Simulation summary

When rhombohedral ordered K$_{0.5}$Li$_{0.5}$NbO$_{3}$ (R3, no. 146) is calculated with LAK, the theoretical energy band gap is 3.29 eV.
Experimentally, ZnS (8-layer polytype, P63mc) has a volume of 19.71 Å³/atom (diffraction). We ran PET-MAD-S 1.6+D3(BJ) (machine-learned potential) on ZnS (P3m1) and found that its mean atomic volume is 19.3 Å^3/atom.
We ran GLLB-SC on orthorhombic PbZrO$_{3}$ (Amm2, no. 38) ((010) biaxial strain, ε$_{∥}$ = +1.6%, ε$_{⊥}$ = 0) and found that its theoretical energy band gap is 4.85 eV.
When GeSi5N8 (Pm) (-2% uniaxial strain along [100]) is calculated with PBE, the theoretical energy band gap is 3.88 eV.
When akimotoite (MgSiO3) (R-3) (-3% biaxial strain in the (0001) plane, other dimensions held) is calculated with mBJ (remark: doubtful), the m$_{h}$* (harmonic average over directions) is 3.760 mₑ.
We ran PBE on SnSi5 (P3m1) (on the lattice of GeSi5) and found that its bulk modulus B is 103 GPa.
Experiment gives PdSi (Pnma) a = 5.599, b = 3.381, c = 6.133 Å (diffraction, on the paper's own axes) and a density of 7.69 g/cm³. We ran PBE on MnP-type PdSi (Pnma, no. 62) and found that its unit-cell parameter a is 5.616 angstrom, its cell length b is 3.473 angstrom, its length of lattice vector c is 6.173 angstrom, its mass per unit volume is 7.420 g/cm3 and its nearest-neighbor distance averaged over all atoms is 2.456 angstrom.
When monoclinic Si$_{4}$C (Cm, no. 8) ((0001) plane strained biaxially by +1%) is calculated with GFN1-xTB (tight binding), the mean atomic volume is 17.7 Å^3/atom.
When hexagonal MnNiP (P$\bar{6}$2m, no. 189) ((0001) plane strained biaxially by +0.8%) is calculated with PBE, the out-of-plane strain ε$_{⊥}$ for the (0001) orientation is -0.855 %.
We ran PBEsol on rhombohedral Fe$_{2}$Co$_{2}$Ni (R3m, no. 160) and found that its magnetic moment per atom is 1.74 μ_B/atom.
When tetragonal ordered CuAl$_{0.5}$Ga$_{0.5}$S$_{2}$ (I$\bar{4}$, no. 82) ((001) biaxial strain, ε$_{∥}$ = -3%, ε$_{⊥}$ = 0) is calculated with PBE, the theoretical minimum vertical band gap is 1.428 eV.
When SrCaO2 (P-6m2) is calculated with PBEsol, the static k value is 14.4.
When trigonal ordered Mg$_{0.5}$Zn$_{0.5}$O (P3m1, no. 156) ((0001) biaxial strain, ε$_{∥}$ = +1.5%, ε$_{⊥}$ = 0) is calculated with PBE, the elastic strain energy is 4.692 meV/atom and the half-trace of the in-plane stress tensor (compression negative) is 4.098 GPa.
We ran PBE on SnCuPF (P4/mmm) and found that its unit-cell parameter a is 3.974 angstrom, its length of lattice vector c is 4.527 angstrom, its mass per unit volume is 5.394 g/cm3, its nearest-neighbor distance averaged over all atoms is 2.264 angstrom, its min. Sn–1NN distance is 2.264 angstrom and its distance from tin to the furthest atom in its first coordination sphere is 2.264 angstrom.
We ran PET-OMat-S+D3(BJ) (machine-learned potential) on trigonal HgTe (P3$_{2}$21, no. 154) and found that its wavenumber of the lowest-lying optical phonon at the Brillouin zone centre (negative if imaginary) is 27.43 cm⁻¹.
In the lab, C (cubic, Fd-3m) at ambient pressure shows a C44 of 576 GPa (single crystal). In the lab, C (diamond, Fd-3m) at ambient pressure shows a shear modulus of 536 GPa (Voigt average of single-crystal constants), a Young's modulus of 1143 GPa, a C11 of 1076 GPa (300 K) and a C12 of 125 GPa (300 K). We ran PET-MAD-S 1.6 (machine-learned potential) on cubic C (Fd$\bar{3}$m, no. 227) (external pressure of 8 GPa) and found that its shear modulus (VRH average) is 507.0 GPa, its isotropic Young's modulus in the Voigt–Reuss–Hill (VRH) scheme is 1098 GPa, its C11 is 1041 GPa, its C12 is 138.6 GPa and its C44 is 548.0 GPa.
We ran PET-MAD-S 1.6 (machine-learned potential) on trigonal ordered AlAs$_{0.5}$Sb$_{0.5}$ (P3m1, no. 156) and found that its C44 is 26.77 GPa, its Poisson's ratio (Voigt–Reuss–Hill average) is 0.268, its theoretical Vickers hardness (H$_{v}$, empirical model) is 4.850 GPa, its aggregate compressional wave velocity V$_{P}$ is 5.054 km s⁻¹, its polycrystalline shear wave velocity is 2.844 km s⁻¹ and its Debye temperature Θ$_{D}$ from the average sound velocity is 317.2 K.
When rhombohedral ordered Sc$_{0.4}$In$_{0.2}$Ga$_{0.4}$N (R$\bar{3}$m, no. 166) is calculated with PET-OMat-S (machine-learned potential), the shear modulus (VRH average) is 98.87 GPa, the isotropic Young's modulus in the Voigt–Reuss–Hill (VRH) scheme is 252.1 GPa, the C11 is 357.4 GPa, the C12 is 124.8 GPa, the C13 is 84.75 GPa and the C33 is 374.8 GPa.
We ran MACE-MPA-0+D3(BJ) (machine-learned potential) on trigonal PbGeCO (P3m1, no. 156) and found that its C44 is 11.29 GPa and its Poisson's ratio (Voigt–Reuss–Hill average) is 0.375.
We ran GFN1-xTB (tight binding) on Ga6P5As (P3m1) and found that its mean atomic volume is 22.7 Å^3/atom.
When monoclinic AuCu$_{3}$Sn$_{4}$ (C2/m, no. 12) is calculated with MACE-MPA-0 (machine-learned potential) (remark: without LO-TO splitting), the ω$_{max}$(Γ) is 191 cm⁻¹.
When a two-dimensional structure of HfNbS$_{4}$ is calculated with LDA, the N(E) within ~0.2 eV of E$_{F}$ is 0.367 states/eV per atom.
When rhombohedral MoSeTe (R3m, no. 160) ((0001) biaxial strain, ε$_{∥}$ = +2.4%, ε$_{⊥}$ = 0) is calculated with PET-OMat-S+D3(BJ) (machine-learned potential), the elastic strain energy is 15.36 meV/atom and the half-trace of the in-plane stress tensor (compression negative) is 4.506 GPa.
When tetragonal LiPbN (P4$_{2}$/mmc, no. 131) is calculated with PBE (remark: without LO-TO splitting), the ω$_{max}$(Γ) is 721 cm⁻¹.
We ran EAM (force field) on orthorhombic Ag$_{3}$Cu$_{4}$Al$_{5}$ (Cmm2, no. 35) (external pressure of 10 GPa) and found that its mean atomic volume is 14.5 Å^3/atom.
We ran r2SCAN on trigonal ZrVMoN$_{3}$ (P3m1, no. 156) (external pressure of 4.5 GPa) and found that its N(E) within ~0.2 eV of E$_{F}$ is 0.565 states/eV per atom.
We ran PET-OMAD-S (machine-learned potential) on cubic ordered Hf$_{0.5}$Ti$_{0.5}$ (Pm$\bar{3}$m, no. 221) and found that its mean atomic volume is 18.9 Å^3/atom.
In the lab, unstrained Si3N4 (P63/m) shows a volume of 10.39 Å³/atom (200 K, diffraction). When beta-Si$_{3}$N$_{4}$ ((0001) plane strained biaxially by +1.2%) is calculated with non-SCC DFTB (tight binding), the mean atomic volume is 10.6 Å^3/atom.
When trigonal ordered SbTeCl$_{0.5}$I$_{0.5}$ (P3m1, no. 156) is calculated with GLLB-SC, the effective mass of electrons is 0.21 mₑ.
Experiment gives KNa2AuO2 (Pnnm) a volume of 18.71 Å³/atom (diffraction). We ran vdW-DF-C09 on orthorhombic KNa$_{2}$AuO$_{2}$ (Imm2, no. 44) and found that its mean atomic volume is 19.5 Å^3/atom.
When cubic NiS (Fm$\bar{3}$m, no. 225) (under uniaxial strain of +1.5% in the [111] direction) is calculated with PET-OMat-S (machine-learned potential), the elastic strain energy is 0.528 meV/atom and the applied uniaxial stress (σ > 0 for tension) is 0.921 GPa.
When rhombohedral InB$_{5}$N$_{6}$ (R32, no. 155) is calculated with PBE+D3(BJ), the mean atomic volume is 10.0 Å^3/atom.